Experiment gives LaMnSi (P4/nmm) a saturation moment per atom of 0.08 μB (PbFCl type). DFT-LDA gives LaMnSi [P4/nmm, no. 129] a magnetization M of 0.62 Bohr magnetons per atom.
HSE06 hybrid DFT predicts that Mo₂BSi [P6₃/mmc, no. 194] (lattice parameters set to Mo₂BGe values) has a calculated VBM–CBM gap of 0.00 eV.
vdW-DF2 gives CdZn2WAs4 [I-42m] a cell volume per atom of 27.2 Å3/atom.
r²SCAN+D3(BJ) gives NdHI₂ [P6₃/mmc, no. 194] (lattice parameters set to LaHI₂ values) a magnetization M of 0.75 Bohr magnetons per atom.
As measured, Ge (Fd-3m) has a highest zone-centre phonon of 300 cm⁻¹ (at room temperature, by Raman spectroscopy, on intrinsic Ge). DFT (PBEsol) gives diamond-cubic germanium [Fd-3m, no. 227] (remark: without LO-TO splitting) a highest optical phonon frequency at Γ of 285 cm⁻¹.
PBEsol+DMFT predicts that NaBVO4 [I-4] has a maximum PM-phase persistent d-shell moment of 0.973 Bohr magnetons and a maximum instantaneous local moment of a d shell of 1.554 Bohr magnetons.
WC predicts that CoRuPd₂Si₂ [P-4m2, no. 115] has a magnetization M of 0.27 Bohr magnetons per atom.
HSE06 hybrid DFT predicts that In₃Al₂AsSb₄ [R3m, no. 160] has a calculated VBM–CBM gap of 0.31 eV.
In the lab, unstrained CeO2 (cubic, Fm-3m) shows a band gap of 3.2 eV. HSE06 hybrid DFT gives ceria (cerium(IV) oxide) [Fm-3m, no. 225] (-1.5% isotropic strain within the (110) plane) a calculated VBM–CBM gap of 3.53 eV.
r2SCAN meta-GGA gives Sr2ScO3Cl [P4/nmm] (remark: without LO-TO splitting) a highest optical phonon frequency at Γ of 660 cm⁻¹.
HSE06 hybrid DFT predicts that SrAgGe₃ [I4mm, no. 107] has an electronic density of states near the Fermi level (within about 0.2 eV) of 0.215 states/eV per atom.
N12 gives Ta3Nb5Au2 [Amm2] a cell volume per atom of 17.5 Å3/atom.
MACE-MPA-0 (machine-learned potential) predicts that SrScAs [P4/nmm, no. 129] has a formation energy per atom of -0.90 eV/atom.
SG4 predicts that MgHgZn₃S₅ [R3m, no. 160] has an average electron effective mass of 0.16 m₀.
sX-LDA predicts that MgZn2N2 [P-3m1] (+2% biaxial strain in the (0001) plane, other dimensions held) has a calculated minimum vertical band gap of 1.075 eV.
HSE06 hybrid DFT predicts that ZrTi₄MoN₆ [P3m1, no. 156] has a cell volume per atom of 9.8 Å3/atom.
HSE06 hybrid DFT predicts that HfZr₃O [Pm-3m, no. 221] has a calculated VBM–CBM gap of 0.00 eV.
DFT-LDA predicts that PbAg₂S₂ [P-3m1, no. 164] (lattice parameters set to BaAg₂S₂ values) (remark: without LO-TO splitting) has a highest optical phonon frequency at Γ of 235 cm⁻¹.
MACE-MPA-0 (machine-learned potential) gives TiCu5 [F-43m] a formation energy per atom of -0.02 eV/atom.
r2SCAN meta-GGA gives Li2AcAlTe3S [Cm] an average electron effective mass of 0.50 m₀.
As measured, MgZnO2 (alloy, P63mc) has a band gap of 4.5 eV (film). DFT (PBEsol) predicts that MgZnO₂ [R3m, no. 160] (pressure: 2.5 GPa) has a calculated minimum vertical band gap of 1.643 eV.
HSE06 hybrid DFT gives SnZn₃SSe₃ [Pmm2, no. 25] a calculated VBM–CBM gap of 1.00 eV.
PET-OMAD-S (machine-learned potential) predicts that Zn5SSe2Te2 [R3m] has a cell volume per atom of 19.5 Å3/atom.
HSE06+BSE predicts that LuGaO₃ [Imma, no. 74] (lattice parameters set to LuAlO₃ values) has a refractive index at 589 nm including excitonic effects of 2.048.